Computed values

Crystal; Method; Volume per atom [Å^3/atom]; experiment
indium phosphide; GFN1-xTB (tight binding); 27; volume = 25.03 Å³/atom (diffraction)